Q: What does PBEsol give for cubic CeO2?
A: The bulk modulus is 193 GPa.
When CeO2 (Fm-3m) is measured, the bulk modulus is 230 GPa (fluorite, pressure derivative 4, diamond anvil cell compression).

Q: What does LDA+U give for anatase TiO2?
A: The bulk modulus is 194 GPa.
In the lab, it shows a bulk modulus of 178 GPa (powder, high-pressure X-ray diffraction).

Task: estimate the MACE-MPA-0 (machine-learned potential) result for Hg6S2Se3Te (P3m1, trigonal).
Answer: bulk modulus 40 GPa

Task: estimate the MACE-MPA-0 (machine-learned potential) result for ordered Ba0.5Sr0.5HfO3 (Cmmm, orthorhombic).
Answer: bulk modulus 154 GPa

Q: What does SevenNet-0 (machine-learned potential) give for CuAuK2O4 (Amm2, orthorhombic)?
A: The bulk modulus is 39 GPa.

Q: What does PBE give for YZn (Pm-3m) (on the lattice of YCu)?
A: The bulk modulus is 81 GPa.
In the lab, unstrained YZn (Pm-3m) shows a bulk modulus of 64.2 GPa (single crystal, from single-crystal elastic constants).

Q: What does PBE give for PbCa2H6 (P-3m1, trigonal)?
A: The bulk modulus is 38 GPa.

Task: estimate the GFN1-xTB (tight binding) result for ZrSi5N8 (Pm).
Answer: bulk modulus 153 GPa

Task: estimate the PET-MAD-S 1.6 (machine-learned potential) result for PbSrCl4 (R-3m, rhombohedral).
Answer: bulk modulus 41 GPa

Q: What does PET-OMat-S (machine-learned potential) give for Ni5Ir3 (Cmm2, orthorhombic)?
A: The bulk modulus is 243 GPa.

Task: estimate the MACE-MPA-0 (machine-learned potential) result for Ni3Pd2 (R-3m, rhombohedral).
Answer: bulk modulus 185 GPa

Q: What does PBEsol give for 9R Li (R-3m)?
A: The bulk modulus is 14 GPa.
Experimentally, Li (Im-3m) has a bulk modulus of 11.8 GPa (298 K, isothermal).